Calculated properties

Task: estimate the r²SCAN result for Gd<sub>2</sub>MgThO<sub>6</sub> [Cmc2<sub>1</sub>, #36].
Answer: heat of formation -3.6 eV per atom

Q: What does HSE06 give for MgBe2S3 [R3m]?
A: The magnetization M is 0.0 μB per atom.

Task: estimate the r²SCAN result for the (2 1 0) surface of B1 lead selenide.
Answer: surface energy per unit area 0.3 J/m2

Task: estimate the the study of a defect (r²SCAN+rVV10, against HSE06's band edges) result for germanium at the arsenic position in ScAsS<sub>3</sub> [Pnma, #62].
Answer: defect formation enthalpy at mid-gap E<sub>F</sub> under the growth conditions most favourable to the defect 0.67 eV

Q: What does HSE06 give for Mg<sub>2</sub>HfSn<sub>3</sub>I<sub>14</sub> [P1, #1]?
A: The heat of formation is -0.9 eV per atom.

Task: estimate the G₀W₀@r²SCAN result for NaPtAsS<sub>2</sub> [P2<sub>1</sub>, #4] (against: InP).
Answer: calculated E<sub>g</sub>^G₀W₀ 2.66 eV

Task: estimate the PBEsol result for PrNiRhAs<sub>2</sub> [P4/nmm, #129] (compare: mixture) (remark: 4f moments left out).
Answer: highest PBEsol on-site magnetic moment 0.00 μ_B

Q: What does r²SCAN give for CrB-type strontium monogermanide?
A: The magnetization M is 0.0 μB per atom.

Q: What does r²SCAN give for Ba<sub>8</sub>CaAl<sub>12</sub>GeO<sub>24</sub> [Pm-3m, #221]?
A: The V/N is 20 A^3/atom.

Task: estimate the r²SCAN result for Pt<sub>2</sub>Al [I4/mmm, #139].
Answer: heat of formation -0.9 eV per atom
Measurements on Pt2Al (Pmma) find a formation enthalpy of -264 kJ/mol (quoted from the de Boer 1988 and Pretorius 1991 compilations).

Task: estimate the r²SCAN result for Ir<sub>10</sub>Cu<sub>2</sub>Au<sub>16</sub>Be<sub>12</sub>Cd<sub>2</sub>Al<sub>3</sub> [C2/m, #12].
Answer: bulk modulus 174 GPa

Task: estimate the r²SCAN+D4 result for the (0001) surface of Bi<sub>4</sub>GeTe<sub>4</sub> [P-3m1, #164].
Answer: E<sub>vac</sub> − E<sub>F</sub> 4.0 eV

Task: estimate the r²SCAN result for RbMgVO<sub>4</sub> [Pnma, #62].
Answer: mass density 2.89 g cm⁻³, E<sub>hull</sub> (compound itself excluded from the hull) 21 meV per atom and cohesive energy 5.31 eV per atom

Q: What does HSE06 give for Mg<sub>2</sub>SiO<sub>4</sub> (magnesium orthosilicate) [Imma, #74]?
A: The calculated E<sub>g</sub> is 6.6 eV.
As measured, Mg2SiO4 (forsterite, olivine, Pnma) has a band gap of 8.8 eV (approximate).

Task: estimate the r²SCAN result for Zr<sub>2</sub>AsN<sub>2</sub> [C2/c, #15].
Answer: bulk modulus 135 GPa

Task: estimate the r²SCAN result for Ba2WO2N2 [P21/c].
Answer: heat of formation -2.0 eV per atom

Q: What does r²SCAN give for the (1 1 -2) surface of LiPr<sub>2</sub>SbO<sub>6</sub> [P2<sub>1</sub>/c, #14]?
A: The surface energy per unit area is 1.2 J/m2.

Task: estimate the a learned potential, in random cells that it relaxed and DFT didn't result for W<sub>3</sub>TeS<sub>5</sub> [Cm, #8] (pair: S Te).
Answer: ordering energy ΔE<sub>ord</sub> from a machine-learned interatomic potential, in cells optimised with that potential and not with DFT 3 meV per atom

Task: estimate the HSE06 (on a learned potential's structures, which DFT didn't relax again where its forces were small, with any size correction from that potential's own relaxations, and in HSE06's lattice) result for MnSn<sub>2</sub>O<sub>5</sub> [Cmcm, #63] (ion: Cu, by: interstitial, directions: 1).
Answer: HSE06 migration barrier of interstitial Cu along the lowest-energy path 1.38 eV

Task: estimate the HSE06 result for ZnGaPS [Pmn21].
Answer: calculated E<sub>g</sub> 2.8 eV

Q: What does HSE06+D3 give for YInO<sub>3</sub> (yttrium indium oxide) [R-3, #148]?
A: The magnetization M is 0.0 μB per atom.

Q: What does HSEsol give for Ag<sub>8</sub>HgIn<sub>8</sub>GeTe<sub>7</sub>S<sub>7</sub> [P1, #1]?
A: The heat of formation is -0.3 eV per atom.

Q: What does r²SCAN+rVV10 give for SbS<sub>2</sub> [P-1, #2]?
A: The V/N is 24 A^3/atom.

Task: estimate the r²SCAN result for VB<sub>3</sub> [C2/m, #12].
Answer: heat of formation -0.5 eV per atom